| formula | space group | case | functional | remark | result | measured |
|---|---|---|---|---|---|---|
| Zr4GaSnC2 | No. 187 | neutral antisite Zr on the Ga sublattice, 32-atom supercell, referenced to the pure elements | MACE-MPA-0 (machine-learned potential) | - | energy of formation 1.38 eV | - |
| LaAuN | P4/nmm | - | PET-OMat-S (machine-learned potential) | - | mean atomic volume 18.6 Å³/atom | - |
| (100)-oriented Cd2SnSiP4 surface | No. 82 | 8.6 Å thick film | DFT (r2SCAN) | - | electron affinity 4.10 eV | - |
| (100)-oriented Ti2TaNbN4 surface | No. 139 | 8.6 Å thick film | hybrid DFT (HSE06) | - | work function φ 2.78 eV | - |
| TiSnPt2Se8 | No. 156 | - | HSE06+D3(BJ) | - | N(E) within ~0.4 eV of EF 0.121 states/eV per atom | - |
| Mg2SnGeN4 | Pmn21 | Pb substituting for Sn, 1 in 4 | WC | doubtful: it includes the strain energy of another functional's geometry | substitution energy 1.81 eV | - |
| La6In2NO | No. 225 | Sn at the In position, substitution level 1/8 | r2SCAN+SOC | doubtful: it includes the strain energy of another functional's geometry | substitution energy -0.63 eV | - |
| (100)-oriented MgLaSn surface | No. 139 | 4.5 Å thick film | DFT-PBEsol | - | work function φ 3.14 eV | - |
| Ti3Co2Cu | No. 123 | - | EAM (force field) | - | lowest q = 0 optical phonon frequency ν_opt (minus sign if imaginary) 127.7 1/cm | - |
| MgNiSi | No. 139 | neutral vacant Ni site, 30 atoms per supercell | DFT (r2SCAN) | - | average displacement of first-nearest-neighbor atoms away from the defect site -0.032 Å; maximum displacement of a host atom from its unrelaxed position 0.136 Å | - |
| TaNbW2Se8 | No. 156 | neutral vacant W site (site 1 of 2), 36-atom supercell, referenced to the pure elements | r2SCAN+rVV10 | - | energy of formation 5.02 eV | - |
| ZrTi2TaN4 | No. 10 | Pb at the Zr position, substitution level 1/4 | DFT-PBEsol | - | N(E) within ~0.4 eV of EF 0.406 states/eV per atom | - |
| CaPdIn4 | No. 11 | neutral vacant In site (next to 3 Ca, 6 In and 3 Pd), 24 atoms per supercell | hybrid DFT (HSE06) | - | N(E) within ~0.4 eV of EF 0.369 states/eV per atom | - |
| SrCr2P2 | I4/mmm | La substituting for Sr, 1 in 5 | DFT (r2SCAN) | - | N(E) within ~0.4 eV of EF 0.571 states/eV per atom; total magnetization of the cell 0.000 μ_B; maximum spin magnetic moment on a single atom 2.897 μ_B | - |
| ZrSn2Se6 | - | P at the Se position in a sheet, substitution level 1/24 | DFT-PBEsol | - | work function φ 5.97 eV | - |
| Y3Ni8Ag | No. 8 | neutral vacant Y site (next to 1 Ag, 12 Ni and 3 Y), 36 atoms per supercell | BEEF-vdW | - | N(E) within ~0.4 eV of EF 0.930 states/eV per atom | - |
| (100)-oriented NiTa2O6 surface | No. 136 | 9.5 Å thick film | r2SCAN+rVV10 | - | theoretical energy gap 2.08 eV | - |
| Rb2LaBiSe4 | P2/m | Zn substituting for Bi, 1 in 4 | r2SCAN+D3(BJ)-ATM | - | total magnetization of the cell 1 μ_B; maximum spin magnetic moment on a single atom 0.366 μ_B | - |
| Sc2FeAl4Si2 | No. 139 | - | r2SCAN-L | - | N(E) within ~0.4 eV of EF 0.430 states/eV per atom | - |
| La8Ir3Te4Se | R-3m | - | DFT (r2SCAN) | - | a 8.699 Å; c 22.76 Å | - |
| Nb3Te | No. 223 | Li at the Nb position, dopant: Li, 16.7% | MVS | - | N(E) within ~0.4 eV of EF 0.606 states/eV per atom | - |
| CaPd2Sb | Pnma | (100) surface, 11.3 Å film | hybrid DFT (HSE06) | - | theoretical energy gap 0.00 eV | - |
| SrP2 | No. 14 | - | hybrid DFT (HSE06) | - | theoretical energy gap 1.30 eV | band gap = 1.3 eV (UV-vis spectroscopy) |
| (11-20)-oriented SrRuAlO6 surface | No. 149 | 10.0 Å thick film | DFT-PBEsol | - | mean nearest-neighbour (NN) spacing 1.889 Å; slab thickness d between the centres of the outermost atoms 10.77 Å; shortest interatomic distance d_min 1.666 Å | - |